Simulation summary

orthorhombic perovskite TbFeO3 by r²SCAN0 (remark: 4f levels left out) => calculated VBM–CBM gap 5.12 eV
monoclinic Cu2GeS3 by B3LYP => c33 122 GPa, c44 30.5 GPa, c66 37.6 GPa
monoclinic NiPS3 [C2/m], on the r2SCAN+rVV10 structure by G0W0@r²SCAN with spin-orbit coupling => calculated VBM–CBM gap 2.33 eV; vs experiment: band gap 1.8 eV (monoclinic layered, single crystal, spectroscopic ellipsometry)
orthorhombic Cs2Hg3S4 [Ibam], on the r2SCAN+rVV10 structure by CAM-B3LYP => calculated VBM–CBM gap 5.64 eV; vs experiment: band gap 2.81 eV (direct)
orthorhombic Ba4B11O20F [Cmc21], on the r2SCAN structure by r²SCANh => calculated VBM–CBM gap 6.44 eV
orthorhombic Ba3Tb2P4S16 [Pbcn] by r²SCAN0 => cell length a 19.267 Å, lattice parameter b 10.345 Å, c lattice constant 12.705 Å; vs experiment: a = 19.113, b = 10.261, c = 12.616 Å (293 K, diffraction, on the paper's own axes)
orthorhombic Li2GeO3 [Cmc21] by DFT-r2SCAN => E_coh 4.72 eV atom⁻¹
monoclinic ZrO2 by r²SCAN0 => V/N 11.6 A^3/atom; vs experiment: volume 11.73 Å³/atom (298 K, diffraction)
cubic SrF2 by revPBE => formation enthalpy -3.81 eV atom⁻¹; vs experiment: formation enthalpy -1216.3 kJ/mol (298 K)
A15 V3Ge [Pm-3n] by B3LYP => calculated VBM–CBM gap 0.00 eV; vs experiment: band gap 0 eV (A15, a metal, no gap)
orthorhombic BaMnF4 [Cmc21] by SCAN => c33 66.4 GPa, c44 20.9 GPa, c66 24.0 GPa
tetragonal Na2ZnGe2Se6 [I4/mcm], on the r2SCAN+rVV10 structure by QSGW => calculated VBM–CBM gap 3.33 eV; vs experiment: Na2ZnGe2Se6 (tetragonal): band gap 2.36 eV
orthorhombic InVO4 [Cmcm] by HSEsol => V/N 13.2 A^3/atom; vs experiment: volume 13.53 Å³/atom (diffraction)
tetragonal CuN3 [I41/a] by MS2 => formation enthalpy 0.79 eV atom⁻¹; vs experiment: formation enthalpy 281.2 kJ/mol, or 0.7286 eV/atom
szomolnokite (FeSO4·H2O) [C2/c] by LAK, Reuss's bound, as under hydrostatic pressure => bulk modulus K 50 GPa; vs experiment: bulk modulus 45 GPa (high-pressure diffraction)
tetragonal UAs2 [P4/nmm] by r²SCAN+rVV10 => spin moment of uranium 1.87 μ_B; vs experiment: ordered moment 1.6 μB (tetragonal, for U, neutron diffraction)